Calculated properties

TiRh₂Sn [I4/mmm] / GGA-PBEsol (remark: without LO-TO splitting) / highest zone-center phonon frequency: 253 cm⁻¹
CaCuAl(100) surface [I4/mmm], 4.3 Å thick layer / optB86b-vdW / density of states within about 0.2 eV of the Fermi level: 0.787 states/eV per atom
wurtzite CdTe, sulfur substituting for tellurium, 1 out of 18 / r²SCAN+rVV10 / substitution energy: -0.46 eV
LaAgGa₂ [Cmcm] / r²SCAN / elastic Debye temperature: 275.5 K
Zr₆ZnSb₂ [P31m], neutral hydrogen in an interstitial position, 27 atoms per supercell / GGA-PBEsol / density of states within about 0.4 eV of the Fermi level: 0.648 states/eV per atom
Sc₄Bi₂O(100) surface [I4/mmm], 8.6 Å thick layer / HISS / density of states within about 0.2 eV of the Fermi level: 0.683 states/eV per atom
Ti₂InN(112̄0) surface [R3m], 7.6 Å thick layer / GGA-PBEsol / density of states within about 0.2 eV of the Fermi level: 0.763 states/eV per atom
CsLiCu₂Br₄(001) surface [I222], 13.5 Å thick layer / HSE / surface energy: 0.06 J/m²
Fe₃Pd₂Ni₂ [P1̄] / HSE / calculated band gap: 0.00 eV
Y₂PdGa [Fm3̄m], neutral palladium-on-yttrium antisite, 32 atoms per supercell / HISS / density of states within about 0.4 eV of the Fermi level: 0.476 states/eV per atom
Ca₂MnWN₄ [Pmn2₁], neutral manganese-on-calcium antisite, relative to the pure elements, supercell of 32 atoms / HSE / formation energy: 1.64 eV
orthorhombic InS, palladium substituting for indium, 1 out of 16 / DD-RSH-CAM (remark: doubtful) / calculated widest gap near the Fermi level: 1.129 eV / calculated gap between filled and empty levels: 1.129 eV [experiment: undoped InS (Pnnm): band gap 1.9 eV (single crystal, 300 K, optical measurements)]
LaPtAuAl₂, thin film exposing the (100) face, ~9 Å thick, indexed on the ordered crystal's axes, outermost Al replaced by Cd / MGGAC / work function: 3.88 eV
KPF₆(112̄0) surface [R3̄], 7.3 Å thick layer / r²SCAN / mean distance to the nearest neighbour: 1.760 Å / distance between the film's outermost nuclei: 6.043 Å / shortest distance between two atoms: 1.598 Å
Ca₂CoCuO₄ [Cmmm] / r²SCAN (remark: doubtful) / volume: 11.9 Å³ per atom
BaCuAs [Cmcm] / GGA-PBEsol / density of states within about 0.4 eV of the Fermi level: 0.206 states/eV per atom
SrMgHfPt₂(100) surface [I4̄m2], 4.3 Å thick layer / LDA (remark: doubtful) / work function: 2.50 eV
ZrAgAl, (100) film, about 11 Å thick, with Pd for the outermost Ag / mBEEF / work function: 3.83 eV
MgZr₃Pt₂PdAl₂ [Amm2] / r²SCAN / lattice constant a: 3.653 Å / lattice constant b: 12.41 Å / lattice constant c: 7.197 Å / density: 8.636 g/cm³ / mean distance to the nearest neighbour: 2.679 Å / shortest distance between two atoms: 2.547 Å
TaTi₃C₄ [Cmmm], hafnium substituting for titanium (site 1 of 2), 1 out of 12 / GGA-PBEsol / substitution energy: 0.20 eV
Mn₂Ga₂Sn(0001) surface [P3̄m1], 5.0 Å thick layer / GGA-PBEsol / calculated band gap: 0.00 eV
CoAu₅Sn₂ [Pm] / PET-OMat-S (machine-learned potential) / volume: 19.5 Å³ per atom
PbSnS2, (10-10) film, about 8 Å thick ({211} on the underlying cubic axes), with Sr for the outermost Pb / HSE / ionization potential: 3.65 eV
SrCoRh₄P₂ [Immm] / GGA-PBEsol / bulk modulus: 178 GPa
TaNb₂CN₂ [P3m1], selenium substituting for carbon (site 1 of 2), 1 out of 8 / optB88-vdW / density of states within about 0.4 eV of the Fermi level: 0.323 states/eV per atom
Cd₇S₃SeTe₃ [R3m], neutral vacancy on the cadmium sublattice (site 7 of 7), relative to the pure elements, supercell of 42 atoms / MACE-MPA-0+D3(BJ) (machine-learned potential) / formation energy: 2.66 eV
Cr5B2Ge [I4/mcm], neutral C interstitial, 32-atom cell, from the pure elements / MS-B86bl (remark: doubtful: it includes the strain energy of another functional's geometry) / formation energy: 1.96 eV
HgSbAs(112̄0) surface [R3m], 3.9 Å thick layer / HSE / calculated band gap: 0.00 eV
Sr₂MnS₂F₂ [P4̄m2], iron substituting for manganese, 1 out of 4 / HSE (remark: doubtful: it includes the strain energy of another functional's geometry) / substitution energy: 0.84 eV
MoNi₂Zn(110) surface [P4/mmm], 9.3 Å thick layer / GGA-PBEsol / density of states within about 0.2 eV of the Fermi level: 0.761 states/eV per atom
V2WCr3 [Cmmm], (100) surface, 6.2 Å film / r²SCAN / surface energy: 3.45 J/m²
Ti₃Sn₂N₅(100) surface [C2/m], 15.0 Å thick layer / GGA-PBEsol / work function: 3.85 eV